Calculated properties

formula & space group & theory & V/N [Å3/atom] & experimental value \\
\hline
HfZrTiSiO$_8$ & P2, no. 3 & SevenNet-0 (machine-learned potential) & 12.3 & - \\
magnesium telluride & F-43m, no. 216 & PBE+D3 & 33.7 & MgTe (P63mc): volume 33.00 Å³/atom (diffraction) \\
3C-SiC & F-43m & PBE & 10.5 & volume 10.35 Å³/atom (diffraction) \\
NiAs-type manganese monoantimonide & - & PBE & 20.3 & volume 21.26 Å³/atom (diffraction) \\
Mg$_3$Cd$_3$Zn$_6$Se$_8$S$_4$ & Cm, no. 8 & PET-MAD-S 1.6 (machine-learned potential) & 23.9 & - \\
Nb$_4$SiGe$_2$Sn$_3$ & Imm2, no. 44 & RPBE & 22.1 & - \\
α-lithium metagallate & - & PBE & 9.2 & LiGaO2 (Pna21): volume 10.75 Å³/atom (diffraction) \\
ordered Ge$_{0.5}$Si$_{0.5}$O$_2$ & P2$_1$/c, no. 14 & rigid-ion Morse (force field) & 8.9 & - \\
tetragonal tungsten silicide & I4/mmm, no. 139 & PW91 & 13.7 & volume 13.48 Å³/atom (diffraction) \\
W$_2$CrMoO$_{12}$ & Pmm2, no. 25 & WC & 13.7 & - \\
ordered Si$_{1.5}$Sn$_{0.5}$C & P321, no. 150 & r²SCAN & 14.7 & - \\
RbAlHf2O6 & P4/mmm & LDA & 13.8 & - \\
SbAs$_3$Ta$_4$O$_{16}$ & P2, no. 3 & PBE & 13.9 & - \\
ZnHgSeTe & R3m, no. 160 & Stillinger-Weber (force field) & 27.7 & - \\
ordered Sc$_{0.5}$In$_{0.5}$N & P3m1, no. 156 & LDA & 14.5 & - \\
orthorhombic PtRuRe$_2$Si$_2$ & Pmn2$_1$ & SevenNet-0 (machine-learned potential) & 14.1 & - \\
ordered Mo$_{0.5}$W$_{0.5}$O$_3$ & P4/mmm, no. 123 & r²SCAN & 13.6 & - \\
YScTa$_2$O$_8$ & P2, no. 3 & r²SCAN & 12.2 & - \\
zirconium(IV) silicate & P2, no. 3 & LDA & 16.1 & ZrSiO4 (I41/amd): volume 10.90 Å³/atom (diffraction) \\
zinc tungsten oxide & P2/c, no. 13 & PBE & 11.4 & volume 11.03 Å³/atom (diffraction) \\
Zr$_2$Ga & I4/mcm, no. 140 & PBEsol & 19.7 & volume 20.39 Å³/atom (diffraction) \\
MgCdZnO$_3$ & Cm, no. 8 & r²SCAN & 13.2 & - \\
CuAgAs₂S₂ & Pmn2₁, orthorhombic & SevenNet-l3i5 (machine-learned potential) & 21.9 & - \\
Fe$_2$Co$_3$Ni$_3$ & Pmmm, no. 47 & PBE & 11.1 & - \\